hcp thulium in P6_3/mmc, hexagonal by vdW-DF-cx -> modulus of elasticity in shear (isotropic) 32.6 GPa, isotropic modulus of elasticity E 79.8 GPa, polycrystalline Poisson's ratio ν 0.226, C11 92.2 GPa, C12 27.9 GPa, C13 25.0 GPa [experiment: shear modulus = 30.5 GPa (CRC handbook value), Young's modulus = 74 GPa (hcp, 300 K), Poisson's ratio = 0.213 (polycrystal, 295 K), C11 = 92.5 GPa (ultrasonic velocities at room temperature), C12 = 33.5 GPa (ultrasonic velocities at room temperature)]